Compound	Symmetry	Case	Theory	Remark	Result	measured
pyrochlore Lu₂V₂O₇	Fd-3m	at a pressure of 12 GPa	DFT-PBEsol	without LO-TO splitting	top zone-centre optical mode 710 cm⁻¹	-
InGeTe₃	P-31m	-	r2SCAN+D3(BJ)	-	heat of formation -0.17 eV per atom	-
MgZnSe₂	R3m	-	DFT-r2SCAN	-	heat of formation -1.14 eV per atom	-
LiGaSe2	P-4m2	-	SevenNet-l3i5 (machine-learned potential)	-	cell volume per atom 23.8 Å^3/atom	LiGaSe2 (Pna21): volume = 22.98 Å³/atom (diffraction)
MgCd₇S₈	P3m1	-	DFT-r2SCAN	-	electron band mass 0.18 m₀	-
Ca₂SnGeSe₄	P2/m	biaxially strained by -2.25% in the (001) plane	DFT-HSE06	-	calculated band gap Eg 1.58 eV	-
AgZn₂InO₄	I-42m	ε = -3% along [110], all other strain components zero	r2SCAN+D4+SOC	-	strain energy 6.512 meV per atom; tension-positive uniaxial stress -5.142 GPa	-
SiO₂ (silica)	Ama2	-	DFT-PBEsol	-	calculated band gap Eg 5.70 eV	SiO2 (amorphous, fused silica): band gap = 8.9 eV
CsAgSiF₆	P312	-	DFT-HSE06	-	calculated band gap Eg 5.44 eV	-
TiCu3	Pmmn	-1% uniaxial strain along [010]	WC	-	density of states N(E) averaged over approximately EF ± 0.2 eV 0.665 states/eV per atom	-
MgZn₂SSe₂	Immm	-	DFT-r2SCAN	-	crystallographic density Dx 5.174 g/cm3; average nearest-neighbor distance 2.603 Å; length of lattice vector a 3.754 Å; lattice constant b 5.240 Å; unit-cell edge length c 11.26 Å; ⟨d⟩ from the Zn site to its 6 NNs 2.630 Å	-
MgCdGe₂P₄	I-4	-	DFT-HSE06	-	calculated minimum direct band gap 2.196 eV	-